Simulation summary

We ran r²SCAN on Mg4Rh3PtGa (I4mm, no. 107) and found that its energy of formation is -0.66 eV per atom.

When the (112) facet of TiRhAs (Pnma, no. 62) is calculated with r²SCAN, the surface energy is 1.61 J/m².

When OsRh2Ir2 (P63/mmc) is calculated with r²SCAN, the net moment is 0.00 μB per atom.

Experiment gives CrN (Fm-3m) a density of 6.14 g/cm³ (cubic, theoretical density). We ran HSE on rock-salt CrN (Fm-3m, no. 225) and found that its calculated least direct gap is 1.88 eV and its density is 6.17 g/cm³.

We ran r²SCAN solubility by mass action in a pair-diffusion simulation on the junction formed from 33 nm of Si containing 3×10²⁰ As atoms/cm³ over 5×10¹⁸ B atoms/cm³ by a drive-in of 0.0044 s at 1250 °C with the interstitial density multiplied by 5 and found that its active dopant at the surface is 22.2 10¹⁹ cm⁻³.

We ran r²SCAN on spinel MgGa2O4 (Fd-3m, no. 227) and found that its volume is 10.4 Å³ per atom.

We ran r²SCAN+D4 on the (0001) facet of Mo3S6I2 (P-62m, no. 189) and found that its surface energy is 0.10 J/m².

When GaP grown in a hydrogen ambient (10^−2 bar, 700 °C, anion share 0.2) with Be at a doping level of 10^17.05 cm⁻³ and given a post-growth anneal at 500 °C is calculated with VASP (PBEsol with hybrid band edges), the log10 of the holes per cm³ is 17.03, the log10 of the compensating charge per cm³ is 12.04 and the supersaturation is -0.646 eV.

We ran r²SCAN+D4 on LaSF (P4/nmm, no. 129) and found that its energy of formation is -3.50 eV per atom.

In experiments on Si (Fd-3m), the density is 2.33 g/cm³ (diamond type) and the cohesive energy is 4.63 eV per atom (experimental). We ran r²SCAN on Si and found that its density is 2.31 g/cm³, its energy above competing phases is 0 meV/atom and its cohesive energy is 4.67 eV/atom.

We ran r²SCAN on SrSmAl6 (P-6m2, no. 187) (remark: 4f moments left out) and found that its net moment is 0.00 μB per atom.

When SrLa2S3F2 (P4/nmm, no. 129) is calculated with r²SCAN, the energy of formation is -3.16 eV per atom.

When AgInP2O7 (P21/c) is measured, the volume is 12.82 Å³/atom (296 K, diffraction). We ran r²SCAN on AgInP2O7 (P2_1/c, no. 14) and found that its volume is 12.9 Å³ per atom.

When Li-doped ZnTe (10^16.9 cm⁻³) grown at 650 °C with an anion share of 1 is calculated with VASP (PBEsol with hybrid band edges), the log10 of the holes per cm³ is 16.94, the acceptor level is 0.0447 eV, the log10 of the compensating charge per cm³ is 14.87 and the supersaturation is -0.661 eV.

We ran r²SCAN on CsBr2F (P4mm) and found that its energy of formation is -1.50 eV per atom.

When the (103) surface of SmAg2Ge2 (I4/mmm) is calculated with RPBE, the adsorption energy of H by RPBE is 0.05 eV.

We ran r²SCAN on ThCr2Si2-type LaCo2P2 and found that its energy of formation is -1.01 eV per atom.

In the lab, Nb5Si3 (I4/mcm) shows a density of 7.16 g/cm³. When Nb5Si3 (I4/mcm, no. 140) is calculated with r²SCAN, the density is 7.13 g/cm³, the energy above competing phases is 44 meV/atom, the cohesive energy is 6.46 eV/atom and the states at Fermi level is 0.47 per eV per atom.

We ran HSE on Y2GeI2 (R3m, no. 160) and found that its calculated band gap is 0.43 eV.

When Heusler Ni2ZnGe is calculated with r²SCAN, the energy of formation is -0.21 eV per atom.

When +0.315%-strained GaAs with Ge impurities at a density of 1.3×10¹⁴ cm⁻³ is calculated with VASP (PBEsol) (remark: the next with an even envelope), the splitting to the next level is 10.5 meV.

We ran r²SCAN+rVV10 on SrBe2N2 (I4/mcm, no. 140) and found that its energy of formation is -1.27 eV per atom.

When the (011) surface of LiPaO3 (Immm) is calculated with r²SCAN+rVV10, the ionization potential is 6.09 eV.

We ran PET-MAD corrected by r²SCAN, by classical dynamics on BaCu4Se3 (Cmcm, no. 63) (element: Cu, temperature: 600, vacancies: 0) (remark: the mean slope of a curved Arrhenius plot) and found that its activation energy of Cu's diffusion in the perfect crystal, in dynamics under a potential corrected by DFT is 0.38 eV.

We ran r²SCAN on BaSrFe2O6 (P4/mmm, no. 123) and found that its density is 6.13 g/cm³, its energy above competing phases is 36 meV/atom, its cohesive energy is 5.26 eV/atom and its states at Fermi level is 0.13 per eV per atom.

We ran r²SCAN on PrRhGe3 (I4mm, no. 107) and found that its volume is 19.6 Å³ per atom.

We ran r²SCAN on Zn2GaAl3O8 (R-3m) and found that its electronic permittivity by r2SCAN is 3.37.

We ran VASP (PBEsol with hybrid band edges) on GeO2 grown in a hydrogen ambient (10^0 bar, 800 °C, anion share 1) with Al at a doping level of 10^18 cm⁻³ and given a post-growth anneal at 750 °C (remark: hydrogen from H2 or its compound with the anion, whichever gives it the lower chemical potential) and found that its acceptor level is 0.313 eV.

When TaSe2Cl2 (P-1, no. 2) is calculated with r²SCAN+rVV10, the volume is 23.6 Å³ per atom.

When TbSc2Ni3Sb3 (Imm2, no. 44) is calculated with r²SCAN, the volume is 19.5 Å³ per atom.

When CsTh3Sb4 (R-3m, no. 166) is calculated with GGA-PBE, the density is 7.31 g/cm³, the cohesive energy is 4.58 eV/atom and the states at Fermi level is 0.37 per eV per atom.

When InGeAsO6 (P312, no. 149) is calculated with r²SCAN, the density is 6.30 g/cm³, the energy above competing phases is -17 meV/atom and the cohesive energy is 4.60 eV/atom.